DFT results

gamma-Ge3N4 (space group Fd-3m); GLLB-SC; calculated energy band gap 3.01 eV
ordered Cd₀.₂₅Zn₀.₇₅S₀.₇₅Se₀.₂₅ (space group Cm); PBE0@PBE; calculated smallest valence-to-conduction band gap at the same k-point 3.193 eV
zinc-blende GaP (space group F-43m), -2% biaxial strain in the (110) plane; GW (G0W0@PBE); calculated smallest valence-to-conduction band gap at the same k-point 2.875 eV; vs experiment: unstrained GaP (zincblende, F-43m): smallest direct gap 2.78 eV (300 K, at zone centre)
ordered In₀.₂₅Ga₀.₇₅N (space group P3m1), biaxially strained by -0.5% in the (0001) plane; GFN1-xTB (tight binding); average volume per atom 13.8 Å3/atom
Al5BN6 (space group P3m1), at 10 GPa; r²SCAN+rVV10; hole conductivity effective mass (directional harmonic mean) 0.860 m_e
ordered Zr₀.₅Ti₀.₅O₂ (space group P4̄m2), pressure: 2.5 GPa; rSCAN; average volume per atom 10.4 Å3/atom
NaBiTi2O6 (space group Fm-3m); HSE03; calculated smallest valence-to-conduction band gap at the same k-point 2.789 eV; vs experiment: Bi0.5Na0.5TiO3 (rhombohedral perovskite, R3c): band gap 3.07 eV (powder, UV-vis absorption)
ordered Ba₀.₅Ca₀.₅Cd₂Sb₂ (space group P2/m); PET-OMat-S (machine-learned potential); average volume per atom 31.7 Å3/atom
ordered Sn₀.₅Ge₀.₅S₂, atomically thin sheet; DFT-PBE; electron affinity (EA) 5.58 eV
ordered NiGe₀.₂₅Si₀.₇₅ (space group R3); WC; electronic DOS in a window of about ±0.2 eV centered on the Fermi energy 0.334 states/eV per atom
PtSe₄V (space group P2/m); PBE+D3(BJ); average volume per atom 20.0 Å3/atom
Gd2GeSi (space group Amm2); DFT-PBEsol; calculated energy band gap 0.00 eV
IMn₂P (space group Cm); DFT (r2SCAN) (remark: doubtful); electron effective mass 0.82 m_e
Cd3HgSe2Te2 (space group Pmm2), -1% biaxial strain in the (001) plane; DFT-PBE; average volume per atom 33.0 Å3/atom
Al₂S₃ (space group Cc); PET-OMAD-S+D3(BJ) (machine-learned potential); enthalpy of formation -1.13 eV per atom; vs experiment: Al2S3 (P61): formation enthalpy -1.5 eV/atom (298 K, combustion microbomb calorimetry)
GeNi₆SiSn (space group P6̄); MACE-MPA-0 (machine-learned potential); lowest ω_opt(Γ) (< 0 if imaginary) 58.89 cm⁻¹
HgO₄S (space group F4̄3m), pressure: 8 GPa; PBE+SOC; hole conductivity effective mass (directional harmonic mean) 6.789 m_e
ordered ZnS₀.₂₅Se₀.₃₇₅Te₀.₃₇₅ (space group Pmm2); DFT-PBE; average volume per atom 22.0 Å3/atom
B2NAs (space group Cm); DFT-PBEsol; calculated energy band gap 0.00 eV
ordered GaSe₀.₇₅S₀.₂₅ (space group P3m1), biaxially strained by -3.6% in the (0001) plane; PBE+D3(BJ); ΔE vs. the undeformed cell 24.96 meV atom⁻¹; avg. in-plane stress (+ = tension) -4.856 GPa
CuGaO₂ (space group P3m1), biaxially strained by -0.5% in the (0001) plane; DFT (LDA); magnetic moment per atom 0.00 μ_B/atom
Ge3S2Se (space group P-3m1); DFT-PBEsol; elastic constant C44 74.46 GPa; Hill-averaged Poisson ratio 0.204; vL (polycrystal) 5.277 km/s; polycrystalline transverse sound velocity 3.217 km/s; Debye temperature from elastic wave velocities 391.2 K
B₂NP (space group Amm2), pressure: 1 GPa; r²SCAN+D3(BJ); calculated smallest valence-to-conduction band gap at the same k-point 1.342 eV
ordered Sn₀.₂₅Si₀.₇₅C (space group P4̄3m), uniaxial strain ∥ [111]: -3.6%, transverse dimensions constant; HSE06@PBE; calculated energy band gap 2.31 eV